First-principles data

Within DFT-HSE06, tetragonal Ba₂ZrHfO₆ [P4/mmm, No. 123] is found to have a calculated minimum direct band gap of 5.098 eV.
monoclinic W₂SeS₂Te [Cm, No. 8] (uniaxial strain ε = -0.5% along [001]) was studied in HSE12s, where its calculated minimum direct band gap equals 0.918 eV.
Al5PAsSb3 [R3m] was studied in SCAN+rVV10, where its calculated minimum direct band gap equals 0.677 eV.
hexagonal diamond silicon (uniaxial strain ε = -1% along [0001]) was studied in HSE12, where its calculated minimum direct band gap equals 1.925 eV, its energy relative to the unstrained structure equals 1.420 meV/atom and its stress along the uniaxial loading direction (positive for tension) equals -2.243 GPa. In experiments on unstrained Si (Fd-3m), the smallest direct gap is 3.4 eV (300 K).
ScWN3 [P21/m] (on the lattice of YWN3) was studied in DFT-HSE06, where its calculated minimum direct band gap equals 2.378 eV.
Within DD-PBE0, ZrTiO4 [C2] (-1.5% biaxial strain in the (001) plane) is found to have a calculated minimum direct band gap of 4.659 eV. As measured, unstrained ZrTiO4 (alloy, Pbcn) has a band gap of 3.65 eV (diffuse reflectance at room temperature).
rhombohedral CaGa₂As₂O₇ [R32, No. 155] was studied in DFT-HSE06, where its calculated minimum direct band gap equals 5.474 eV.
SrTaNO2 [P4mm] (on the lattice of BaTaNO2) was studied in DFT-HSE06 (remark: doubtful: two programs disagree under PBEsol), where its calculated minimum direct band gap equals 2.881 eV. Experiment gives unstrained SrTaNO2 (alloy, I4/mcm) a band gap of 2.11 eV.
Within r²SCAN+rVV10, rhombohedral Mo₂SSeTe₂ [R3m, No. 160] is found to have a calculated minimum direct band gap of 0.926 eV.
4H-silicon carbide was studied in DFT-HSE06, where its calculated minimum direct band gap equals 4.381 eV. As measured, SiC (cubic, F-43m) has a smallest direct gap of 6.0 eV (300 K).
Within DFT-HSE06, tetragonal ZnAl₂SnN₄ [I4̄, No. 82] is found to have a calculated minimum direct band gap of 3.028 eV and a hole eff. mass (directional harmonic avg.) of 0.646 m0.
Within DFT-HSE06, orthorhombic perovskite lanthanum yttrium oxide is found to have a calculated minimum direct band gap of 6.324 eV.
Within rSCAN, ScGaAlN3 [I4mm] (at 7.5 GPa) is found to have a calculated minimum direct band gap of 1.190 eV.
Within DFT-HSE06, alpha-zinc pyrovanadate [C2/c, No. 15] (biaxially strained by +3% in the (001) plane, cell otherwise fixed) is found to have a calculated minimum direct band gap of 4.246 eV.
Within DD-RSH-CAM, rhombohedral chromium hexafluoride [R3̄, No. 148] (under 1 GPa) is found to have a calculated minimum direct band gap of 5.458 eV.
Sc3InN4 [I4/mmm] (at 6 GPa) was studied in HLE17, where its calculated minimum direct band gap equals 1.059 eV.
Within DD-r²SCANH, alpha-PbO2-type germanium oxide (shear strain of +3.6% between the [001] and [010] directions) is found to have a calculated minimum direct band gap of 5.279 eV. In the lab, unstrained GeO2 (rutile, P42/mnm) shows a band gap of 4.6 eV (single crystal, spectroscopic ellipsometry).
Within DFT-HSE06, orthorhombic MgZn₃Se₃Te [Pmm2, No. 25] (fixed CdZn₃Se₃Te cell) is found to have a calculated minimum direct band gap of 2.078 eV.
Within DFT (LDA), tetragonal YScIn₂N₄ [P4mm, No. 99] (uniaxial strain ε = -1% along [001]) is found to have a calculated minimum direct band gap of 0.592 eV.
orthorhombic Al₄NP₂As [Pmm2, No. 25] (uniaxial strain ε = -0.5% along [001]) was studied in HISS+SOC, where its calculated minimum direct band gap equals 1.903 eV.
Within DFT-r2SCAN, orthorhombic Cu₃TaS₂Te₂ [Cmm2, No. 35] (uniaxial strain ε = -1.5% along [010]) is found to have a calculated minimum direct band gap of 1.777 eV.
Within DFT-HSE06, chalcopyrite CuBS₂ (uniaxial strain ε = +0.5% along [110]) is found to have a calculated minimum direct band gap of 2.764 eV. In experiments on CuBS2 (I-42d), the optical gap is 3.61 eV (at an unstated temperature, by diffuse reflectance, on a powder).
Within M11, trigonal Ca₂SnSe₃ [P3̄m1, No. 164] is found to have a calculated minimum direct band gap of 5.944 eV.
tetragonal InGa₂Al₃P₆ [P4̄m2, No. 115] was studied in DFT-HSE06, where its calculated minimum direct band gap equals 2.336 eV.
Within DD-r²SCANH, orthorhombic Ba₅P₄ [Cmce, No. 64] is found to have a calculated minimum direct band gap of 1.996 eV.
Within DD-r²SCANH, CsGeH3 [R3m] is found to have a calculated minimum direct band gap of 3.053 eV.
CdZnTe2 [Pmm2] was studied in DFT-r2SCAN, where its calculated minimum direct band gap equals 1.357 eV.
Within DFT-HSE06, Ga2Al5As2Sb5 [R3m] (-1.2% uniaxial strain along [0001]) is found to have a calculated minimum direct band gap of 0.990 eV, an energy relative to the unstrained structure of 1.364 meV/atom and a stress along the uniaxial loading direction (positive for tension) of -1.330 GPa.
Within DFT-HSE06, o-hafnium dioxide [Pca2₁, No. 29] is found to have a calculated minimum direct band gap of 6.351 eV. In the lab, HfO2 (monoclinic, P21/c) shows a smallest direct gap of 5.61 eV (powder, 300 K, diffuse reflectance).
Within vdW-DF-cx, wurtzite zinc(II) sulfide [P6₃mc, No. 186] (biaxially strained by +2% in the (101̄0) plane, cell otherwise fixed) is found to have a calculated minimum direct band gap of 2.040 eV. Experiment gives unstrained ZnS (2H, P63mc) a band gap of 3.91 eV (2 K, gap at Gamma).
tetragonal BeMg₃Se₄ [I4̄2m, No. 121] (fixed BeMg₃S₄ cell) was studied in evGW0@r²SCAN, where its calculated minimum direct band gap equals 4.370 eV.
Within sX-LDA, monoclinic CaPb₄Se₃S₂ [Cm, No. 8] is found to have a calculated minimum direct band gap of 1.277 eV.